{"formula": "Ge3 Si2 Sn1", "sg": "No. 156", "case": "-1% [0001] uniaxial strain", "xc": "LDA", "mean atomic volume [Å³ per atom]": 22.8}
{"formula": "NaCl-type sodium bromide", "case": "under 8 GPa", "xc": "PBEsol", "remark": "without LO-TO splitting", "highest Γ-point phonon frequency [cm^-1]": 221, "experiment": "NaBr (Fm-3m): highest zone-centre phonon 135 cm⁻¹ (film, far-infrared transmission)"}
{"formula": "Ge1 O6 Si1 Sn2", "sg": "No. 146", "xc": "MACE-MPA-0 (machine-learned potential)", "remark": "without LO-TO splitting", "highest Γ-point phonon frequency [cm^-1]": 688}
{"formula": "Al2 Mo1", "sg": "No. 139", "xc": "PBE", "N(E) within ~0.2 eV of E_F [states/eV per atom]": 0.942, "⟨v_F⟩ [10⁵ m/s]": 3.022}
{"formula": "Hf1 O2 Pb1 S1", "sg": "No. 123", "case": "under 12 GPa", "xc": "r2SCAN", "electron band mass [m₀]": 0.17}
{"formula": "Cd2 Se1 Te1", "sg": "No. 160", "case": "(0001) biaxial strain, ε = +1%", "xc": "PBE+D3(BJ)", "remark": "without LO-TO splitting", "highest Γ-point phonon frequency [cm^-1]": 176}
{"formula": "HfSe2", "case": "sheet", "xc": "WC", "computed electronic band gap [eV]": 0.56}
{"formula": "Hg1 O6 Y2 Zr1", "sg": "No. 14", "xc": "PBEsol", "electron band mass [m₀]": 1.09}
{"formula": "Al1 Ge2 S5 Sb1", "case": "isolated sheet, strained -1.6% along both in-plane axes", "xc": "PBEsol", "⟨d_NN⟩ [Å]": 2.559, "thickness t measured between outermost atomic centres [Å]": 12.44, "shortest center-to-vertex distance in the S coordination polyhedron [Å]": 2.356, "distance from S to its farthest first-shell neighbor [Å]": 2.845}
{"formula": "Ba3Mg2Hf3Bi10", "sg": "Amm2", "xc": "AM05", "remark": "doubtful: it includes the strain energy of another functional's geometry", "formation energy [eV/atom]": -0.26}
{"formula": "Ag3 Pd3 Sb2", "sg": "No. 119", "xc": "AM05", "computed electronic band gap [eV]": 0.00}
{"formula": "As1 Nb2 O10 Ta1", "sg": "No. 6", "case": "under 4 GPa", "xc": "PBEsol", "mean atomic volume [Å³ per atom]": 13.0}
{"formula": "6H-SiC", "sg": "P63mc", "xc": "PET-MAD-S 1.6 (machine-learned potential)", "formation energy [eV/atom]": -0.34, "experiment": "formation enthalpy -65.2 kJ/mol (6H, 298 K)"}
{"formula": "GeSb2Te4", "case": "sheet, +1% biaxial strain in its plane", "xc": "rSCAN", "remark": "doubtful", "E_vac − E_CBM [eV]": 4.38}
{"formula": "InSe", "case": "sheet, +1% uniaxial strain along a shortest lattice vector", "xc": "PBE", "computed minimum direct band gap [eV]": 1.773}
{"formula": "Mo1 Pt2 Si3", "sg": "No. 26", "xc": "r2SCAN+rVV10", "mean atomic volume [Å³ per atom]": 14.6, "experiment": "volume 14.57 Å³/atom (293 K, diffraction)"}